First-principles data

At the DFT-r2SCAN level, CdInAlS4 (I-4) shows a ΔHf of -0.96 eV per atom.
At the AFQMC on cohesion (with the RPA's size correction) level, PbAl2O4 (Ama2) shows an AFQMC cohesive energy of 5.80 eV per atom and a relative correlation contribution to the cohesive energy of 33 %.
At the DFT-r2SCAN level, Ti8C5 (R-3m) shows an incompressibility of 180 GPa.
At the DFT-r2SCAN level, HfTaN (P4/nmm) shows a magnetic moment of 0.00 μB per atom.
According to r2SCAN+rVV10, dimorphite (As4S3) (Pnma) has a ΔHf of -0.12 eV per atom.
According to r2SCAN+rVV10, In2TeS2 (I41md) has a magnetic moment of 0.00 μB per atom.
At the DFT-HSE06 level, alpha-Mg3N2 shows a calculated Eg^dir of 2.75 eV. Measurements on Mg3N2 (Ia-3) find a band gap of 2.8 eV (anti-bixbyite).
At the the Wannier-Mott model (on r2SCAN's masses and permittivity) level, Zr3WN6 (Ia-3) (remark: by the Wannier-Mott model) shows a lowest singlet exciton binding energy based on G0W0 quasiparticle energies of 0.0314 eV.
At the r2SCAN+U level, CaCrF5 (C2/c) shows a shear modulus μ of 36 GPa and a Young's modulus E of 93 GPa.
At the r2SCAN+U level, inverse spinel NiFe2O4 (Imma) shows a stabilisation energy of the lowest-energy order found (collinear or non-collinear) with respect to the candidate's own magnetic order of 0.0 meV per magnetic atom, a noncollinear stabilization energy with the crystal structure held fixed of 0.0 meV per magnetic atom, a noncollinear (NCL) energy gain ΔE vs. the lowest collinear (CL) state of 0.0 meV per magnetic atom, an energy gain of noncoplanar order over the lowest coplanar or collinear state of 0.0 meV per magnetic atom, a stabilisation of the most favourable collinear or non-collinear magnetic structure with respect to FM of 207 meV per magnetic atom and a net magnetization after relaxing the spin orientations of 0.32 T.
At the DFT-r2SCAN level, FeCo7 (Fm-3m) shows a shear modulus μ of 92 GPa and a Young's modulus E of 240 GPa.
According to RPBE, Cu2MgO3 (Pmmn) (compare: mixture) has a volume calculated with the RPBE functional of 10.96 Å^3/atom, an energy of formation E_f at the RPBE level of -1.101 eV per atom and a largest atomic magnetic moment calculated with the RPBE functional of 0.40 μB. In the lab, Cu2MgO3 (Pmmn) shows a volume of 9.94 Å³/atom (diffraction).